DFT results

At the rev-vdW-DF2 level, an ultrathin sheet of MoReS2Se2 (#8) (1-layer slab) shows a density of states within about 0.2 eV of the Fermi energy of 0.479 states/eV per atom. At the MACE-MPA-0 (machine-learned potential) level, InGaAl2O6 (#146) shows a ΔHf of -2.46 eV per atom. According to PBE, a (0001) thin film of SiO2 (silicon(IV) oxide) (about 7 Å thick, with selenium in place of the outermost oxygen) has a calculated Eg (direct) of 2.328 eV. At the PET-OMat-S (machine-learned potential) level, a (11-20)-oriented surface of Cd5STe4 (#160) (6.9 Å thick) shows a surface energy γ of 0.20 J/m^2. According to PBEsol, a neutral Ge-on-Si antisite in Sn2SiGe3 (P3m1) (24-atom cell) has a density of states within about 0.4 eV of the Fermi energy of 0.087 states/eV per atom. At the r2SCAN level, the point defect Bi_Pt (next to 6 Se) in PtSSe (#156) (1/8 substitution) (remark: doubtful: the moment doesn't fit the electron count, so bands are partly filled on this k-mesh) shows a net μ_spin per cell of 0.573 μ_B and a maximum site-projected spin moment of 0.046 μ_B. At the r2SCAN level, a (110)-oriented surface of Heusler TiRu2Al (4.3 Å thick) (remark: doubtful: it includes the strain energy of another functional's geometry) shows a surface energy γ of 2.55 J/m^2. According to HSE06@PBE, the neutral point defect V_Se in a sheet of GaSe (gallium monoselenide) (biaxial strain ε∥ = -0.8%, cell size 36 atoms) (remark: doubtful) has an E_vac − E_VBM of 5.88 eV. At the r2SCAN level, a (010)-oriented surface of CoTe2 (cobalt ditelluride) (#58) (9.3 Å thick) shows a workfunction of 4.88 eV. According to HSE06@PBE, the (11-20) surface of AgBiS2 (R-3m) (8.0 Å film) has an electron affinity of 3.70 eV. At the LAK level, a neutral Zr vacancy (next to 12 Zr) in HfZr3 (P-6m2) (36-atom cell, Zr-rich) (remark: doubtful: it includes the strain energy of another functional's geometry) shows a formation energy E_f of 1.82 eV. In the lab, bulk Na2Zn2S3 (C2/c) shows a band gap of 3.6 eV (powder, diffuse reflectance). At the SCAN level, a (010)-oriented surface of Na2Zn2S3 (#14) (10.6 Å thick) shows a calculated Eg (direct) of 2.892 eV. At the SevenNet-l3i5 (machine-learned potential) level, Ga3Al2InN6 (#157) shows a ΔHf of -0.72 eV per atom. At the LDA level, the neutral point defect V_Li in KLiHfN2 (#25) (cell size N_atoms = 30) shows a calculated largest gap near EF of 1.612 eV and a calculated gap between the highest occupied and lowest unoccupied levels of 0.000 eV. At the PBE level, PdHfO3 (#148) shows an a of 5.490 Å, a cell length c of 14.78 Å and a mass per unit volume of 8.595 g cm⁻³. As measured, Hg2SnSe4 (I-4) has a volume of 27.55 Å³/atom (diffraction). According to PBE, Hg2SnSe4 (#5) has a V/N of 30.1 Å^3/atom. According to rev-vdW-DF2, the neutral point defect Nb_W (site 2 of 2) in TaNbW2Se8 (#25) (cell size N_atoms = 24) (remark: doubtful) has a density of states within about 0.4 eV of the Fermi energy of 0.521 states/eV per atom. According to PBE0@PBE, a (100)-oriented surface of BAl2P2As (#44) (3.7 Å thick) has a calculated Eg (direct) of 3.508 eV. Experimentally, VO2 (P42/mnm) has a volume of 9.77 Å³/atom (diffraction). According to PBE, rutile vanadium(IV) oxide (#136) has a V/N of 10.0 Å^3/atom. At the SCAN level, Hf2NbTa2C5 (#44) shows a density of states within about 0.4 eV of the Fermi energy of 0.272 states/eV per atom. At the PBEsol level, the neutral point defect Co_Si in LiMgPdSn-type MnFeCoSi (cell size N_atoms = 32) shows a density of states within about 0.4 eV of the Fermi energy of 0.996 states/eV per atom, an electron spin polarization in an energy window around EF of 19.51 %, a net μ_spin per cell of 32.35 μ_B and a maximum site-projected spin moment of 2.341 μ_B. At the PBE level, the neutral point defect H_i in SOD-magnesium monoxide (cell size N_atoms = 24) shows a greatest distance moved by any host atom of 0.319 Å. At the HSE06@PBE level, the (010) surface of RbAuBr3 (C2/m) (7.5 Å film) shows an E_vac − E_VBM of 7.32 eV. According to PBE, the point defect Sb_As in zinc-blende aluminium arsenide (1/27 substitution) has an a of 5.751 Å, a mean distance between the dopant and its 4 nearest neighbours of 2.622 Å and a volumetric strain based on volume per atom of 0.977 %. At the PBE0@PBE level, the (11-20) surface of In2PAs (P3m1) (8.4 Å film) shows an electron affinity of 3.38 eV. According to MACE-MPA-0+D3(BJ) (machine-learned potential), Ga4Te3S (#8) has a V/N of 27.4 Å^3/atom. At the PBE level, In2GaAsP2 (#99) shows a ΔHf of 0.02 eV per atom. Experiment gives CdSe (P63mc) a band gap of 1.75 eV (hexagonal, 293 K). At the PBEsol level, wurtzite cadmium(II) selenide (#186) shows a calculated largest gap near EF of 0.499 eV and a calculated gap between the highest occupied and lowest unoccupied levels of 0.499 eV. At the RPBE level, a (100)-oriented surface of gamma-CuTi-type TiAg (4.3 Å thick) (remark: doubtful: it includes the strain energy of another functional's geometry) shows a surface energy γ of 1.55 J/m^2. According to HSE06@PBE, an ultrathin sheet of Bi2InSbTe3Se3 (#8) (1-layer slab) (remark: doubtful) has an E_vac − E_VBM of 5.65 eV. According to PBEsol, a (11-20)-oriented surface of LiAlS2 (lithium aluminum disulfide) (#156) (5.6 Å thick) has a mean nearest-neighbour distance of 2.274 Å, a slab thickness between the outermost nuclei of 4.606 Å and a shortest interatomic distance d_min of 2.150 Å. When bulk HfO2 (phase not stated) is measured, the band gap is 5.9 eV. At the PBEsol level, the (001) surface of rutile HfO2 (P42/mnm) (6.4 Å film) shows a calculated energy band gap of 4.24 eV.